First-principles data

Crystal & Symmetry & Case & Functional & Remark & Result & experiment \\
\hline
Al2SeS & R3m & sheet, 1 layer & PBE0@PBE & - & calculated bandgap energy 3.51 eV & - \\
wurtzite GaP & P63mc & (11-20) surface, 7.8 Å film & DFT (PBEsol) & - & surface energy 0.76 J m⁻² & GaP (F-43m): surface energy 1.5 J/m² (single crystal, (110) face, indentation bend fracture) \\
BN & P-6m2 & - & DFT (LDA) & - & calculated direct gap E$_g$,dir 4.314 eV & BN (hexagonal (h-BN), P63/mmc): smallest direct gap 6.4 eV (film, 300 K, photocurrent spectroscopy) \\
WSeS & P-3m1 & neutral Se vacancy (site 2 of 2), 36-atom cell & PBE+D3(BJ) & - & average displacement of first-nearest-neighbor atoms away from the defect site -0.081 Å; greatest distance moved by any host atom 0.092 Å & - \\
Ti$_3$SrBa$_2$O$_9$ & Pm & neutral missing O atom (site 1 of 9), 30-site supercell, all Δμ = 0 relative to the elemental phases & SevenNet-l3i5 (machine-learned potential) & - & E$_f$ 5.19 eV & - \\
Ni$_2$CoSi$_6$ & Immm & (100)-oriented surface, film 3.8 angstroms in thickness & DFT (PBEsol) & - & average nearest-neighbour interatomic distance 2.288 Å; vertical distance between the film's topmost and bottommost nuclei 2.063 Å; shortest interatomic contact 2.282 Å & - \\
NiMo & P4/mmm & - & DFT (PBEsol) & - & lowest ω$_{opt}$(Γ) (< 0 if imaginary) 184.4 1/cm & - \\
CuSr$_2$O$_3$ & Immm & (100)-oriented surface, film 5.3 angstroms in thickness & DFT (PBE) & - & surface energy 1.48 J m⁻² & - \\
L12 AlPt$_3$ & - & (111)-oriented surface, film 6.7 angstroms in thickness & DFT (PBEsol) & - & D(E) averaged from about 0.2 eV below to about 0.2 eV above E$_F$ 0.943 states/eV per atom & - \\
Sb4Se3Te3 & - & sheet & hybrid DFT (HSE06) & doubtful: a label or description may not fit the structure that was computed & calculated bandgap energy 0.78 eV & - \\
NbS$_2$ & P6$_3$/mmc & - & LDA+SOC & - & D(E) averaged from about 0.2 eV below to about 0.2 eV above E$_F$ 0.851 states/eV per atom & - \\
WZ InAs & - & (10$\bar{1}$0)-oriented surface, film 3.8 angstroms in thickness & DFT (PBE) & - & surface energy 0.33 J m⁻² & InAs (F-43m): surface energy 0.43 J/m² (single crystal, (110) face, indentation) \\
In2GaAs2Sb & Cm & (010) surface, 8.6 Å film & DFT (r2SCAN) & - & average nearest-neighbour interatomic distance 2.548 Å; vertical distance between the film's topmost and bottommost nuclei 7.349 Å; shortest interatomic contact 2.424 Å & - \\
3R-MoSSe & R3m & - & PET-OMat-S+D3(BJ) (machine-learned potential) & - & volume per atom 18.5 Å3/atom & - \\
Os$_4$ScLu & P6$_3$mc & - & DFT (r2SCAN) & - & D(E) averaged from about 0.4 eV below to about 0.4 eV above E$_F$ 0.849 states/eV per atom; energy of mixing ΔE$_{mix}$ (reference states: LuOs$_2$ and ScOs$_2$, both in space group P63/mmc) 2.523 meV atom⁻¹ & - \\
Sc$_9$B$_3$InSn$_2$ & P$\bar{3}$m1 & - & SevenNet-0 (machine-learned potential) & - & enthalpy of formation -0.57 eV per atom & - \\
Sb2Se2Te & R-3m & Bi substituting for Te, 1 in 7 & revPBE+D3(BJ) & - & calculated HOMO-LUMO energy gap ΔE$_{HL}$ 0.000 eV & - \\
Nb$_2$PdO$_3$S$_3$ & Cm & neutral missing O atom (site 2 of 3), 27-site supercell, all Δμ = 0 relative to the elemental phases & PBE+D3(BJ) & - & E$_f$ 2.91 eV & - \\
CuO & P4$_2$/mmc & substitutional Ag impurity at the Cu site, 6.25% Ag substitution & DFT (PBE) & - & lattice parameter along the a axis 2.979 Å; lattice parameter c 5.170 Å; mean distance between the dopant and its 4 nearest neighbours 2.199 Å; per-atom volume change ΔV/V$_0$ 1.975 % & - \\
LuSiGeNbO$_8$ & I$\bar{4}$m2 & - & SevenNet-l3i5 (machine-learned potential) & - & enthalpy of formation -2.60 eV per atom & - \\
moissanite-6H (SiC) & - & neutral C-on-Si antisite defect (site 1 of 3), 48 atoms per supercell & hybrid DFT (HSE06) & - & calculated largest spacing between adjacent energy levels near the Fermi level 2.412 eV; calculated HOMO-LUMO energy gap ΔE$_{HL}$ 2.412 eV & undoped SiC (6H, P63mc): band gap 3.05 eV \\
CoFe$_2$ & Fmmm & - & EAM (force field) & - & volume per atom 11.5 Å3/atom & - \\
Al$_3$Ga$_2$Sc$_3$N$_8$ & Pm & - & DFT (PBEsol) & - & average electron effective mass 0.30 m0 & - \\
Al$_3$Ni & R$\bar{3}$m & - & DFT (PBEsol) & - & volume per atom 14.2 Å3/atom & - \\